How well do first-principles methods describe Y2CBr2 (R-3m)?

Lattice constant a
- calculated, r2SCAN+D3(BJ): 3.749 Å
- calculated, HSE06+D3: 3.74 Å
- measured: 3.755 Å (3-layer polytype)

Lattice constant c
- calculated, r2SCAN+D3(BJ): 29.14 Å
- calculated, HSE06+D3: 29.62 Å
- measured: 29.125 Å (3-layer polytype)